First-principles data

Crystal; Symmetry; Theory; Remark; Result; experiment
BaUTe4; C2/m; r2SCAN+rVV10; -; "barium 5p occupation number per atom 6.0; occupied Ba 5p band center relative to the Fermi level -13.42 eV; uranium 6d occupation number per atom 2.4; uranium 5f occupation number per atom 3.0; occupied U 5f band center relative to the Fermi level -0.58 eV; tellurium 5s occupation number per atom 1.8"; -
Co1 F6 Sn1 Zn1; P312; r2SCAN+U; -; "electron effective mass for density of states calculations 10 m_0; effective density of states in the conduction band at room temperature 8.4e+20 cm⁻³; E(next same-spin CB) − E(lowest CB) 0.32 eV; hole mass 1.6 m_0; hole DOS effective mass 2.3 m_0; NV (300 K) 8.8e+19 cm⁻³"; -
C1 F1 K1 O3 Sr1; P-6m2; GW (G₀W₀@r2SCAN); -; calculated E_gap 7.57 eV; optical gap 6.36 eV (single crystal, UV transmission cut-off wavelength)
N2 Pm4 S3; C2/m; r2SCAN shifted to the HSE06 gap; 4f levels left out; "calculated E_onset − Eg 0.88 eV; direct absorption onset at α = 10 μm⁻¹ 3.37 eV; coefficient of direct absorption for 589 nm light 0.00 per μm; ideal solar cell efficiency for a 0.5 μm thick absorber with direct absorption only 7.6 %"; -